## orthorhombic HgCs2GeCl6 [No. 38]
PBEsol results
remark: without LO-TO splitting
maximum zone-center phonon frequency (no LO-TO splitting): 220 cm^-1

## monoclinic ordered Hf1.5Zr1.5CN [No. 6]
PBE results
average DOS within approximately ±0.2 eV of the Fermi level: 0.585 states/eV per atom

## monoclinic GaIn2PAs2 [No. 8]
r2SCAN+D4 results
calculated band gap: 0.64 eV

## L12 NbRu3 [Pm-3m], -1.6% biaxial strain in the (001) plane
PBEsol results
density: 11.69 g/cc
mean NN distance: 2.679 Å
shortest center-to-vertex distance in the Nb coordination polyhedron: 2.679 Å
longest Nb bond length in the first coordination shell: 2.725 Å
out-of-plane strain ε⊥ for the (001) orientation: 1.798 %

## alpha-IrNa2O3, (001) biaxial strain, ε = -4.5%
PBE results
longest Na bond length in the first coordination shell: 2.446 Å
out-of-plane strain ε⊥ for the (001) orientation: 3.435 %

## h-BN [P63/mmc]
HSE06 results
calculated band gap: 4.76 eV
observed: band gap = 6.4 eV (hexagonal, approximate)

## hcp Pt [P63/mmc], +1.5% biaxial strain in the (0001) plane
PBEsol results
average volume per atom: 15.3 Å³ per atom
observed: unstrained Pt (Fm-3m): volume = 15.09 Å³/atom (diffraction)

## trigonal Cd2PbTe3 [No. 156]
PET-OMat-S (machine-learned potential) results
remark: without LO-TO splitting
maximum zone-center phonon frequency (no LO-TO splitting): 135 cm^-1

## trigonal Mg6S3Te2Se [No. 157]
PET-OMAD-S (machine-learned potential) results
C44: 10.40 GPa
Voigt-Reuss-Hill Poisson ratio ν_VRH: 0.374
longitudinal wave speed cL in a polycrystal: 4.467 km/s
transverse elastic wave velocity in the polycrystal: 2.006 km/s
Debye characteristic temperature from elastic data: 226.4 K

## rhombohedral Ga2InBiO6 [No. 146], strained +2.4% in shear between [1-100] and [0001]
PBE results
remark: doubtful
harmonic mean of the directional hole effective masses: 2.150 m₀

## rhombohedral WZr4C5 [No. 166], +2.4% [0001] uniaxial strain
PBEsol results
unit-cell edge length a: 3.230 Å
c: 40.81 Å
density: 8.224 g/cc
mean NN distance: 2.290 Å
shortest center-to-vertex distance in the W coordination polyhedron: 2.221 Å
longest W bond length in the first coordination shell: 2.221 Å

## TlBPAs [R3m]
HSEsol+SOC results
calculated band gap: 0.00 eV

## Sn5Si3 [P1], -1.6% biaxial strain in the (001) plane
PBEsol results
longest Sn bond length in the first coordination shell: 3.076 Å
out-of-plane strain ε⊥ for the (001) orientation: 1.364 %

## hexagonal Ga2Sr [No. 191], ε = +1.6% along [1-100], all other strain components zero
r2SCAN results
remark: without LO-TO splitting
maximum zone-center phonon frequency (no LO-TO splitting): 217 cm^-1

## tetragonal FeNi [No. 99]
PBE results
ΔHf: -0.04 eV/atom

## tetragonal Pd2CoFe [No. 119]
AM05 results
average DOS within approximately ±0.2 eV of the Fermi level: 1.115 states/eV per atom
mean carrier speed at the Fermi energy: 2.543 10⁵ m/s
spin polarization near the Fermi level: -73.59 %
maximum site-projected spin moment: 2.970 μ_B